Simulation summary

1. Sr3V2O8 (space group R-3m): DFT-PBEsol formation energy -2.89 eV atom⁻¹
2. demicheleite-(Cl) (BiSCl): DD-r2SCANH computed largest eigenvalue gap in the neighborhood of the Fermi level 2.837 eV, computed HOMO-LUMO energy gap ΔEHL 2.837 eV; vs lab value: band gap = 1.9 eV (powder)
3. tetragonal Y2NiZn (space group P4/mmm, tetragonal): DFT (LDA) (remark: doubtful: it includes the strain energy of another functional's geometry) formation energy -0.36 eV atom⁻¹
4. trigonal InAl5N5P (space group P3m1, trigonal), O_{i}^{0} defect, 48-atom cell: MS-PBEl electronic density of states near the Fermi level (within about 0.4 eV) 0.043 states/eV per atom
5. Co3GaC (space group Pm-3m), Ge substituting for Ga, 1 in 7: PET-MAD-S 1.6 (machine-learned potential) energy of substitution 0.76 eV
6. monoclinic ordered LaTa0.5Nb0.5O4 (space group C2, monoclinic): evGW0@r2SCAN computed bandgap energy 5.91 eV
7. CoPt, thin (001)-oriented layer, about 7 Å thick, with Ni for the outermost Pt: DFT-r2SCAN electronic density of states near the Fermi level (within about 0.2 eV) 1.460 states/eV per atom, spin polarisation in the vicinity of the Fermi level -82.12 %, maximum local spin moment 1.955 μ_B
8. monoclinic ordered Sn0.4Ge0.2Si0.4 (space group C2/m, monoclinic), Sb_{Ge} defect, 1 in 6: MS-B86bl (remark: doubtful: it includes the strain energy of another functional's geometry) energy of substitution 0.87 eV
9. monoclinic VPdTe4 (space group Cm, monoclinic), two-dimensional structure, 2 layers: HSE06+D3(BJ) (remark: doubtful) electron work function 4.80 eV
10. tetragonal Ca4BiTe2Br (space group I4/mmm, tetragonal): HISS+SOC computed bandgap energy 1.69 eV
11. tetragonal TiTaMo2 (space group P4mm, tetragonal), H_{i}^{0} defect, 32-atom cell: DFT-HSE06 electronic density of states near the Fermi level (within about 0.4 eV) 0.760 states/eV per atom
12. tetragonal SnS (space group I4/m, tetragonal): LAK computed minimum vertical band gap 1.880 eV; vs lab value: SnS (α, orthorhombic): smallest direct gap = 1.3 eV
13. NbRh3 (space group Pm-3m), Pd substituting for Nb, 12.5% Pd: SCAN+rVV10 electronic density of states near the Fermi level (within about 0.4 eV) 0.750 states/eV per atom
14. SrCo4Ge6, (001) film, about 8 Å thick (on the ordered crystal's own axes): DFT-r2SCAN ionization potential 4.42 eV
15. tetragonal Mg2NbRh4In (space group P4/mmm, tetragonal), Au_{Rh} defect, 1 in 16: PET-OMat-S (machine-learned potential) energy of substitution 1.00 eV
16. tetragonal TaWGeSi3 (space group P4mm, tetragonal), V_{Si}^{0} defect (next to 1 Ge, 4 Si, 1 Ta and 4 W), 24-atom cell, from the pure elements: DFT-HSE06 (remark: doubtful: it includes the strain energy of another functional's geometry) formation energy 3.38 eV